Task: estimate the DFT-HSE06 result for Nb₃Cr [No. 194].
Answer: computed band gap 0.00 eV

Q: What does DFT-HSE06 give for Al₅PSb₄ [No. 160] (+1.5% equibiaxial strain in (0001), other strain components zero)?
A: The computed band gap is 0.86 eV.

Q: What does GW (G₀W₀@PBE) give for C₁₄H₁₄N₄O₄ [No. 2] (at a pressure of 1 GPa)?
A: The computed band gap is 4.08 eV.

Task: estimate the evGW0@r2SCAN result for Sc₂In₂P₃F₃ [No. 5] (+3% strain applied along the [010] axis).
Answer: computed band gap 1.58 eV

Task: estimate the MS-PBEl result for Ni₃CuAl₂ [No. 156] (ε_biax = -1.2% in the (112̄0) plane).
Answer: computed band gap 0.00 eV

Q: What does HSE12s give for BaIrO₂ [No. 63] (+2% equibiaxial strain in (010), other strain components zero)?
A: The computed band gap is 0.00 eV.

Q: What does DFT-PBEsol give for Hf2Fe2Ir2InGa [P-4m2] (on the lattice of Hf2Fe2Ir2AlGa)?
A: The computed band gap is 0.00 eV.

Q: What does r2SCAN-L give for C₇H₇IN₂Te [No. 2] (at a pressure of 2 GPa)?
A: The computed band gap is 2.53 eV.

Q: What does HSEsol give for C₁₈H₈B₂N₄O₄ [No. 2] (at a pressure of 3 GPa)?
A: The computed band gap is 0.87 eV.

Q: What does HSE03 give for Cu₃Mg [No. 221]?
A: The computed band gap is 0.00 eV.

Q: What does BEEF-vdW give for FePd₂Pt₅ [No. 139] (at a pressure of 1.5 GPa)?
A: The computed band gap is 0.00 eV.

Task: estimate the DFT (LDA) result for TaRhCoZn [No. 216].
Answer: computed band gap 0.00 eV

Task: estimate the DFT-HSE06 result for Li₂TaO₃ [No. 12] (C2/m atomic arrangement).
Answer: computed band gap 1.47 eV

Task: estimate the vdW-DF2 result for In₂VCl₅Br [No. 107].
Answer: computed band gap 0.00 eV

Q: What does DFT-r2SCAN give for AgZn5 [Cmmm] (-1.2% biaxial strain in the (001) plane)?
A: The computed band gap is 0.00 eV.

Q: What does DFT-r2SCAN give for Ta3Pt2Ni [P21/m]?
A: The computed band gap is 0.00 eV.

Q: What does HSE12 give for copper germanium selenide (Cu₂GeSe₃) [No. 8] (at the lattice parameters of Cu₂GeS₃)?
A: The computed band gap is 0.00 eV.
When unstrained Cu2GeSe3 (Imm2) is measured, the band gap is 0.78 eV (direct).

Q: What does DFT-HSE06 give for zirconium titanate (ZrTiO₄) [No. 113]?
A: The computed band gap is 3.91 eV.
As measured, ZrTiO4 (alloy, Pbcn) has a band gap of 3.65 eV (diffuse reflectance at room temperature).

Task: estimate the DFT-HSE06 result for FeCoPd₆ [No. 123] (at a pressure of 5 GPa).
Answer: computed band gap 0.00 eV

Q: What does DFT-PBEsol give for Ga₅N₃As₂ [No. 160]?
A: The computed band gap is 0.00 eV.

Q: What does HLE17 give for B₃N₂As [No. 155] (-2.25% equibiaxial strain in (0001), other strain components zero)?
A: The computed band gap is 1.41 eV.

Q: What does HSE06+D3 give for C₂₀H₁₇ClN₂O₄ [No. 1] (at a pressure of 4 GPa)?
A: The computed band gap is 4.05 eV.

Q: What does DFT-PBEsol give for Hf2GeSiO8 [I-4]?
A: The computed band gap is 4.51 eV.

Q: What does PBEsol+DMFT give for Mn₂RuInN [No. 123]?
A: The computed band gap is 0.00 eV.

Task: estimate the LC-ωPBE result for C₂Cl₄N₃P [No. 63] (at a pressure of 1.5 GPa).
Answer: computed band gap 10.83 eV

Task: estimate the PBEsol+DMFT result for WCr4 [I4/m].
Answer: computed band gap 0.00 eV

Task: estimate the DFT-HSE06 result for La4O3 [I4/mmm] (-1% biaxial strain in the (001) plane).
Answer: computed band gap 0.00 eV

Task: estimate the HSE12s result for TiIr₂Ga [No. 139] (-3% strain applied along the [001] axis).
Answer: computed band gap 0.00 eV

Q: What does DFT (LDA) give for CaZn₂As₂ [No. 129]?
A: The computed band gap is 0.00 eV.

Task: estimate the HSEsol result for WAl5 [R32].
Answer: computed band gap 0.00 eV

Task: estimate the DFT-HSE06 result for fcc iridium [No. 225] (ε_biax = -3% in the (110) plane).
Answer: computed band gap 0.00 eV
When unstrained Ir (fcc, Fm-3m) is measured, the band gap is 0 eV (a metal, no gap).

Q: What does DFT-HSE06 give for indium vanadate-V (+2.4% equibiaxial strain in (001), other strain components zero)?
A: The computed band gap is 2.96 eV.